| Compound | Space group | System | experimental value | Theory | Remark | Result |
|---|---|---|---|---|---|---|
| mu-Nb₆Co₇ | R3̄m | - | - | MS2 | - | near-Fermi-level density of states (DOS, window half-width ≈ 0.4 eV) 0.997 states/eV per atom; spin polarization P close to the Fermi level -12.03 %; largest atomic spin magnetic moment 1.462 μB |
| GeCSi₆ | Pm | (001)-plane biaxial strain: -3% | - | SevenNet-l3i5 (machine-learned potential) | - | total energy per atom referenced to zero strain 12.85 meV/atom; direction-averaged in-plane stress σip (positive for tension) -3.743 GPa |
| AgTe | P6₃mc | - | - | MACE-MPA-0 (machine-learned potential) | - | total energy with respect to the Pnma structure 113.3 meV/atom |
| Ni₃AgIn₆ | P3m1 | (112̄0)-plane biaxial strain: -3.6% | - | GGA-PBEsol | - | calculated band-gap energy 0.0 eV |
| Sn₄GeSTe₄ | R3m | (112̄0)-plane biaxial strain: +1% | - | GGA-PBE | - | calculated band-gap energy 0.3 eV |
| Sc₅Ga₂N₇ | R3̄m | (0001)-plane biaxial strain: +1% | - | PET-OMat-S+D3(BJ) (machine-learned potential) | - | total energy per atom referenced to zero strain 3.149 meV/atom; direction-averaged in-plane stress σip (positive for tension) 4.644 GPa |
| Pd6AlBi | P4/mmm | -1% uniaxial strain along [001] | - | GGA-PBEsol | - | calculated band-gap energy 0.0 eV |
| Sc4N3F3 | C2 | - | - | GGA-PBEsol | - | electron band mass 1.84 m0 |
| LuFe₄B₃O₁₀ | Cm | - | - | r²SCAN | - | largest atomic spin magnetic moment 3.670 μB |
| Ga₂PCl | P6̄m2 | - | - | vdW-DF-C09 | - | hole effective mass (harmonic mean over directions) 0.992 m0 |
| LiAs | P4/mmm | - | - | LAK | - | near-Fermi-level density of states (DOS, window half-width ≈ 0.2 eV) 0.222 states/eV per atom; directionally averaged bare plasma frequency 9.191 eV; in-plane Drude plasma frequency 10.90 eV; intraband plasma energy for polarisation parallel to the c axis 3.998 eV; bulk resistivity × MFP, directional mean 9.270 10⁻¹⁶ Ω m²; basal-plane ρλ 6.884 10⁻¹⁶ Ω m² |
| defect chalcopyrite HgIn₂Te₄ | - | - | a = 6.186, c = 12.37 Å (defect chalcopyrite, 298 K, structure assignment uncertain), density 6.3 g/cm³ (defect chalcopyrite, structure assignment marked uncertain) | r²SCAN | - | lattice constant a 6.357 Å; c 12.57 Å; ρ 6.150 g cm⁻³; average nearest-neighbor distance ⟨dNN⟩ 2.825 Å |
| ScGa2Al3N6 | Cm | - | - | HSE06+D3(BJ)-ATM | - | calculated band-gap energy 4.3 eV |
| Ba₃HfTi₂O₉ | Pmm2 | - | - | LAK | - | calculated band-gap energy 2.7 eV |
| Ta₃SnTe₆ | P6₃/mcm | - | - | MACE-MPA-0 (machine-learned potential) | - | softest optical mode frequency at q = 0 (negative if unstable) 17.59 cm⁻¹ |
| GeTi₃O₈ | Cmmm | - | - | GGA-PBE | - | ρ 4.552 g cm⁻³; average nearest-neighbor distance ⟨dNN⟩ 1.940 Å; lattice constant a 6.508 Å; cell length b 6.518 Å; c 5.921 Å; ⟨d⟩ from the Ti site to its 6 NNs 1.973 Å |
| sodium metathioborate | P2₁/c | (001)-plane biaxial strain: +2.25% | - | GGA-PBEsol | - | lattice constant a 7.392 Å; cell length b 5.581 Å; c 10.69 Å; ρ 1.605 g cm⁻³; average nearest-neighbor distance ⟨dNN⟩ 2.041 Å; shortest B–neighbor distance in the first coordination shell 1.784 Å |
| tungstia | Pm3̄m | -1% uniaxial deformation along [110] | - | GGA-PBE | - | softest optical mode frequency at q = 0 (negative if unstable) -283.8 cm⁻¹ |
| Pd4Ni3 | R-3m | spins alternating (11-20) planes | - | PW91 | - | magnetic moment per atom 0.0 Bohr magnetons per atom |
| A-type lanthanum sesquioxide | - | +2% uniaxial deformation along [0001] | - | GGA-PBE | - | total energy per atom referenced to zero strain 1.734 meV/atom; axial stress under uniaxial loading (tensile positive) 1.837 GPa |
| Sn₅Ge₃ | P4̄3m | - | - | WC | - | calculated band-gap energy 0.0 eV |
| HfZr₃O₈ | Pmm2 | (001)-plane biaxial strain: +3% | - | GGA-PBE | - | lattice constant a 3.725 Å; cell length b 7.448 Å; c 5.213 Å; ρ 6.662 g cm⁻³; average nearest-neighbor distance ⟨dNN⟩ 2.103 Å; shortest Zr–neighbor distance in the first coordination shell 2.101 Å |
| rutile TiO2 | P42/mnm | - | smallest direct gap 3.2 eV (rutile) | HSE | - | calculated minimum direct energy gap 3.266 eV |
| SiSbBr | P3m1 | at the lattice parameters of SiSbI | - | rev-vdW-DF2 | - | average nearest-neighbor distance ⟨dNN⟩ 2.771 Å; ⟨d⟩ from the Br site to its 3 NNs 3.053 Å |
| dibarium nitride | R3̄m | - | - | rev-vdW-DF2 | - | near-Fermi-level density of states (DOS, window half-width ≈ 0.2 eV) 0.616 states/eV per atom; average band velocity magnitude at EF 2.809 10⁵ m/s |
| cubic perovskite barium metatitanate | - | (110)-plane biaxial strain: +3% | - | CHGNet 0.3.0 (machine-learned potential) | - | total energy per atom referenced to zero strain 21.54 meV/atom; direction-averaged in-plane stress σip (positive for tension) 8.483 GPa |
| SnZnO₂ | Pm | 6 GPa | - | PBE+D3(BJ) | - | longest Zn bond length in the first coordination shell 2.100 Å; ΔV/V0 -8.541 % |
| Y₂TaNbO₈ | C2 | - | - | LAK | - | calculated band-gap energy 4.2 eV |
| bismuth sulphide | - | freestanding sheet, at the lattice parameters of Bi₂Se₃ | - | LAK | - | ionisation energy 6.9 eV |
| CrNbS₂O₁₀ | P4 | - | - | LAK | doubtful | near-Fermi-level density of states (DOS, window half-width ≈ 0.4 eV) 0.157 states/eV per atom; spin polarization P close to the Fermi level 13.10 % |
| germanium(IV) oxide | P4₁2₁2 | 6 GPa | GeO2 (rutile, P42/mnm) at ambient pressure: band gap 4.68 eV (10 K, optical absorption) | PW91 | - | calculated band-gap energy 3.1 eV |
| YPb2TaO6 | P4/mmm | - | - | SevenNet-0 (machine-learned potential) | without LO-TO splitting | highest optical phonon frequency at Γ 788 cm⁻¹ |